With r2SCAN, we obtain for LiPtH$_{3}$ [Pm$\bar{3}$m, no. 221] an electrical resistivity at 300 K of 4 μΩ cm. With PBEsol, we obtain for YMgSn [I4/mmm, no. 139] an electrical resistivity at 300 K of 22 μΩ cm. With r2SCAN, we obtain for ScTi2Os3 [P4/mmm] an electrical resistivity at 300 K of 5 μΩ cm. Calculations on Li2PtH2 [I4/mmm] with r2SCAN yield an electrical resistivity at 300 K of 5 μΩ cm. Calculations on Li$_{2}$BaMg$_{2}$Si$_{2}$ [R$\bar{3}$m, no. 166] with PBEsol yield an electrical resistivity at 300 K of 65 μΩ cm. With r2SCAN, we obtain for TlLa3N [Pm-3m, no. 221] an electrical resistivity at 300 K of 42 μΩ cm. With r2SCAN, we obtain for Mg$_{2}$ZnIn [P4/mmm, no. 123] an electrical resistivity at 300 K of 7 μΩ cm. With r2SCAN, we obtain for YbNiZnSi$_{2}$ [I$\bar{4}$m2, no. 119] an electrical resistivity at 300 K of 11 μΩ cm. With r2SCAN, we obtain for Sc6N2H7 [P-31m] an electrical resistivity at 300 K of 49 μΩ cm. Calculations on ordered Hf$_{0.5}$Ti$_{0.5}$Os [Fm$\bar{3}$m, no. 225] with r2SCAN yield an electrical resistivity at 300 K of 6 μΩ cm. Calculations on Ti$_{4}$InC$_{2}$S [P$\bar{6}$m2, no. 187] with PBEsol yield an electrical resistivity at 300 K of 17 μΩ cm. Calculations on ZrNiBi [F-43m] with PBEsol yield an electrical resistivity at 300 K of 50 μΩ cm. Calculations on TiFe [Pm$\bar{3}$m, no. 221] with PBEsol yield an electrical resistivity at 300 K of 7 μΩ cm. Experimentally, it has a resistivity of 16.7 μΩ cm (CsCl type, 298 K, residual resistivity ratio 8). With r2SCAN, we obtain for MgCuGe [P4/nmm] an electrical resistivity at 300 K of 9 μΩ cm. With PBEsol, we obtain for Sn4As3 [R-3m] an electrical resistivity at 300 K of 17 μΩ cm. Experimentally, it has a resistivity of 34 μΩ cm (single crystal, in the basal plane, 300 K, four-probe). With r2SCAN, we obtain for Ru$_{2}$GaAl$_{2}$ [I4/mmm, no. 139] an electrical resistivity at 300 K of 10 μΩ cm. Calculations on TiOsB [P$\bar{6}$2m, no. 189] with PBEsol yield an electrical resistivity at 300 K of 52 μΩ cm. Calculations on Ba$_{2}$N [R$\bar{3}$m, no. 166] with r2SCAN yield an electrical resistivity at 300 K of 72 μΩ cm. As measured, it has a resistivity of 160 μΩ cm (293 K, ideal resistivity). Calculations on Sc$_{2}$TiSb$_{3}$ [R$\bar{3}$m, no. 166] with PBEsol yield an electrical resistivity at 300 K of 42 μΩ cm. With r2SCAN, we obtain for MgRh$_{2}$Ga [Fm$\bar{3}$m, no. 225] an electrical resistivity at 300 K of 4 μΩ cm. With r2SCAN, we obtain for YPd2Al [P63/mmc] an electrical resistivity at 300 K of 17 μΩ cm. Calculations on Co2P [Fm-3m] with PBEsol yield an electrical resistivity at 300 K of 5 μΩ cm. With r2SCAN, we obtain for RaAl$_{4}$ [I4/mmm, no. 139] an electrical resistivity at 300 K of 25 μΩ cm. With r2SCAN, we obtain for Th$_{2}$PdSi$_{3}$ [P6/mmm, no. 191] an electrical resistivity at 300 K of 44 μΩ cm. With r2SCAN, we obtain for Y3P2Se [Immm] an electrical resistivity at 300 K of 16 μΩ cm. Calculations on CaTi$_{2}$N$_{3}$ [Immm, no. 71] with r2SCAN yield an electrical resistivity at 300 K of 48 μΩ cm. Calculations on C15 Laves phase BaPd$_{2}$ with r2SCAN yield an electrical resistivity at 300 K of 37 μΩ cm. Calculations on LuZrSb [P4/nmm, no. 129] with PBEsol yield an electrical resistivity at 300 K of 44 μΩ cm. Calculations on NiPtCuAl [P4/nmm, no. 129] with PBEsol yield an electrical resistivity at 300 K of 6 μΩ cm. Calculations on Hf$_{3}$W$_{2}$ReGe$_{3}$ [Amm2, no. 38] with r2SCAN yield an electrical resistivity at 300 K of 156 μΩ cm. Calculations on Hf2Nb4Ag [I4/mmm] with PBEsol yield an electrical resistivity at 300 K of 39 μΩ cm. With PBEsol, we obtain for Li4Be2GeSi [P-6m2] an electrical resistivity at 300 K of 22 μΩ cm.